DFT results

PBEsol run on MgNiTh2N4 (space group Pmm2), sheared by +3% between the [001] and [100] axes finished: lowest zone-center optical phonon frequency (negative if imaginary) = 71.23 1/cm
optB88-vdW run on Mn2CoIn (space group F-43m) (remark: not the ground state) finished: ΔHf = 0.27 eV per atom
PBEsol run on ordered Cs0.25Rb0.75I2 (space group Cm) finished: unit-cell parameter a = 20.91 Å, lattice constant b = 6.823 Å, unit-cell edge length c = 9.536 Å, mass density = 3.853 g/cc, nearest-neighbor distance averaged over all atoms = 3.265 Å, angle β between the conventional lattice vectors a and c = 117.1 °
PBEsol run on B2 NiMn (space group Pm-3m), +3% uniaxial strain along [001] finished: net spin moment = 2.16 μB per atom
DD-RSH-CAM+SOC run on Cs2Ag2HfSe2S2 (space group C2) finished: calculated energy gap = 3.68 eV
MS-B86bl run on Pb2SnF8 (space group C2/m) finished: mean atomic volume = 17.8 Å³/atom
rVV10 run on SnSe2 (space group Fd-3m) (remark: doubtful) finished: imaginary part of the refractive index at 589 nm = 0.892
HSE06 run on ScAg2Zn (space group Fm-3m) finished: mean atomic volume = 17.8 Å³/atom
AM05 run on Zr6WPt (space group I4/mmm) finished: calculated energy gap = 0.00 eV
LDA run on In2ZnHfN4 (space group Pm) (remark: doubtful: it includes the strain energy of another functional's geometry) finished: ΔHf = -0.81 eV per atom
HSE12s run on MgNi2Cu3 (space group P6/mmm) finished: calculated energy gap = 0.00 eV
PBEsol run on K2ZnCdSTe2 (space group Cm) finished: incompressibility = 21 GPa
LDA run on NiCu2Al (space group P4/mmm) finished: mean atomic volume = 11.1 Å³/atom
HSE12 run on YRh2B2C (space group I4/mmm) finished: density of states N(E) averaged over approximately EF ± 0.2 eV = 0.198 states/eV per atom
r2SCAN run on NiGeO3 (space group R3c) (remark: not the ground state) finished: harmonic mean of the directional hole effective masses = 2.315 m_0, largest on-site spin moment = 1.668 μB
r2SCAN run on BeZnHg4TeSe5 (space group Cm) finished: ΔHf = -0.41 eV per atom
LDA run on hcp Co, sheared by +4.5% between the [1-100] and [0001] axes finished: density of states N(E) averaged over approximately EF ± 0.2 eV = 0.831 states/eV per atom, ⟨vF⟩ = 3.584 10⁵ m/s, DOS spin polarization near EF = -64.06 %, largest on-site spin moment = 1.606 μB, energy relative to the unstrained structure = 7.654 meV/atom, shearing stress (τ) = 5.255 GPa; vs experimental value: unstrained Co (P63/mmc): ordered moment 1.71 μB (powder, for Co)
PBEsol+DMFT run on CoB (space group P63/mmc) finished: largest paramagnetic-state d-shell local moment at long times = 0.050 μB, max. d-shell μ_inst = 1.398 μB, quasiparticle mass enhancement = 1.222
PBEsol run on CsLi2SeCl (space group I4mm) finished: total (electronic + ionic) dielectric constant = 8.6
HSE06 run on Zr2NiAu (space group P4mm) (remark: doubtful: it includes the strain energy of another functional's geometry) finished: ΔHf = -0.40 eV per atom
PBEsol run on ordered BaSe0.25Te0.75 (space group Cmmm) finished: incompressibility = 34 GPa
SOGGA run on MgSnZn3O5 (space group Imm2) finished: ΔHf = -1.51 eV per atom
r2SCAN run on LiFePb2O6 (space group R3) finished: mean atomic volume = 11.4 Å³/atom
r2SCAN run on YbIn2Sb2 (space group P-3m1) finished: mass density = 6.943 g/cc, nearest-neighbor distance averaged over all atoms = 3.012 Å, unit-cell parameter a = 4.416 Å, unit-cell edge length c = 9.150 Å, In-site bond length averaged over the 7 nearest neighbours = 3.361 Å
PBEsol run on CsBe4P2As (space group P4/mmm) finished: mean atomic volume = 17.2 Å³/atom
HSE06 run on Ga5AlAs4Sb2 (space group Pmm2), lattice fixed to that of Ga5AlP4Sb2 finished: calculated energy gap = 1.06 eV
r2SCAN run on Ag2LiAsTe4 (space group I-4) finished: highest Γ-point phonon frequency of the simulation cell = 341.6 1/cm
LDA run on La3LuO6 (space group P3m1), at p = 20 GPa finished: mean atomic volume = 13.1 Å³/atom
r2SCAN run on LaScGa2 (space group P4/mmm), -1% uniaxial strain along [001] finished: mean atomic volume = 22.4 Å³/atom
LDA run on B1 BaO finished: mean atomic volume = 20.3 Å³/atom
PBEsol run on ordered Ge0.125Si0.875C (space group F-43m) finished: total (electronic + ionic) dielectric constant = 10.5
MACE-MPA-0 (machine-learned potential) run on VCuPd2 (space group I-4m2) finished: lowest zone-center optical phonon frequency (negative if imaginary) = 129.9 1/cm